PNbS4 in I-4, (100) surface, 5.6 Å film / DFT (PBE) (remark: doubtful: the cells may differ in a second way, such as a distortion that only some of them made, so their differences needn't come from the stated change) / ionisation energy: 6.06 eV
rhombohedral GaS in R3m, sheet, 1 monolayer / PBE+D3 / ionisation energy: 6.11 eV; vs experimental value: GaS (P63/mmc): ionisation energy 6.5 eV
(100)-oriented tetragonal Cd2ZnSSe2 surface in I-4m2, slab thickness = 4.2 Å / DFT (PBE) / ionisation energy: 5.74 eV
As4S3Se3, neutral V_S (site 2 of 3) in a sheet, 30-atom simulation cell / PBE+D3(BJ) (remark: doubtful) / ionisation energy: 4.93 eV
(100)-oriented orthorhombic Cs2S3 surface in Cmc21, slab thickness = 11.4 Å / DFT (PBE) / ionisation energy: 3.84 eV
(11-20)-oriented trigonal In4As3Sb surface in P3m1, slab thickness = 11.1 Å / DFT (r2SCAN) / ionisation energy: 5.04 eV
W2Mo2Te5Se3, sheet / DFT (PBEsol) (remark: doubtful) / ionisation energy: 5.00 eV
rhombohedral Ga2TeSe in R3m, sheet, 2L / PBEsol+D3 (remark: doubtful) / ionisation energy: 4.82 eV
zinc-blende InP in F-43m, (110) surface, 8.4 Å film / PBE+D3 / ionisation energy: 5.24 eV; vs experimental value: ionisation energy 5.68 eV (single crystal, (110) face, photoelectric threshold)
Sb2Se2Te in R-3m, sheet, 3 layers / r2SCAN+D4 / ionisation energy: 5.36 eV
Si3GeSn2 in P3m1, (11-20) surface, 8.3 Å film, hydrogen-capped / DFT (PBEsol) / ionisation energy: 4.59 eV
NiPO3 in C2/m, sheet, 2 layers / PBE+U (remark: not the ground state) / ionisation energy: 7.28 eV
(11-20)-oriented trigonal Ga3AsSb2 surface in P3m1, slab thickness = 4.2 Å / DFT (PBE) / ionisation energy: 4.91 eV
(11-20)-oriented hexagonal LiAgF2 surface in P63/mmc, slab thickness = 5.9 Å / PBE+D4 / ionisation energy: 6.35 eV
(010)-oriented β-PtI2 surface in P21/c, slab thickness = 12.8 Å / hybrid DFT (HSE06) / ionisation energy: 6.09 eV
(100)-oriented tetragonal GeO2 surface, slab thickness = 8.9 Å / PBEsol+D3(BJ) / ionisation energy: 8.22 eV
(010)-oriented monoclinic BaSrF2I2 surface in P21/m, slab thickness = 6.8 Å / DFT (PBEsol) / ionisation energy: 5.60 eV
(010)-oriented monoclinic ZnSiPAs surface in Cc, slab thickness = 7.7 Å / DFT (PBEsol) / ionisation energy: 5.27 eV
(11-20)-oriented rhombohedral Al2PSb surface in R3m, slab thickness = 12.4 Å / PBE0@PBE / ionisation energy: 5.56 eV
(11-20)-oriented trigonal Ga3AlAs4 surface in P3m1, slab thickness = 6.0 Å / DFT (r2SCAN) / ionisation energy: 5.62 eV
Ge2Sb2Se5, sheet / rev-vdW-DF2 / ionisation energy: 5.41 eV
(110)-oriented orthorhombic Na2ZnGeO4 surface in C2221, slab thickness = 10.9 Å / SCAN / ionisation energy: 5.76 eV
(110)-oriented cubic ZnTe surface in F-43m, slab thickness = 6.5 Å / DFT (PBEsol) / ionisation energy: 5.30 eV; vs experimental value: ionisation energy 5.76 eV ((110) face)
InSbTe3, sheet / PBE0@PBE (remark: doubtful) / ionisation energy: 5.30 eV